Calculated properties

Task: estimate the rSCAN result for CuAl (P4/mmm).
Answer: cell volume per atom 13.1 Å3/atom
When CuAl (C2/m) is measured, the volume is 14.03 Å³/atom (diffraction).

Task: estimate the DFT-PBEsol result for TaNb$_{2}$TiC$_{4}$ (No. 156).
Answer: cell volume per atom 12.4 Å3/atom

Q: What does hybrid DFT (HSE06) give for F2 K3 N4 Rb1 (#8)?
A: The cell volume per atom is 19.7 Å3/atom.

Task: estimate the DFT (r2SCAN) result for ZnTe (+0.8% uniaxial strain along [111]).
Answer: cell volume per atom 28.7 Å3/atom
As measured, unstrained ZnTe (F-43m) has a volume of 28.22 Å³/atom (diffraction).

Q: What does N12 give for Zr$_{6}$GaGe (No. 187)?
A: The cell volume per atom is 20.0 Å3/atom.

Task: estimate the SCAN result for hcp Cu (No. 194).
Answer: cell volume per atom 11.4 Å3/atom
As measured, Cu (Fm-3m) has a volume of 11.60 Å³/atom (diffraction).

Q: What does DFT (r2SCAN) give for δ-Al$_{3}$Ni$_{2}$?
A: The cell volume per atom is 13.5 Å3/atom.

Q: What does SCAN give for ordered Mg$_{0.5}$Hg$_{0.5}$Te (No. 122)?
A: The cell volume per atom is 33.8 Å3/atom.

Q: What does DFT (r2SCAN) give for InBi (No. 129) (remark: doubtful: it relaxed to a cell whose proportions differ from the given one's by over 8%)?
A: The cell volume per atom is 31.6 Å3/atom.
In the lab, it shows a volume of 29.88 Å³/atom (diffraction).

Q: What does PET-OMat-S (machine-learned potential) give for wurtzite MgSe (-1.5% biaxial strain in the (10-10) plane)?
A: The cell volume per atom is 26.6 Å3/atom.

Q: What does DFT (LDA) give for gamma-MoC (P-6m2) (+1% biaxial strain in the (10-10) plane)?
A: The cell volume per atom is 10.2 Å3/atom.

Task: estimate the DFT (LDA) result for NOClF$_{4}$ (No. 108).
Answer: cell volume per atom 12.3 Å3/atom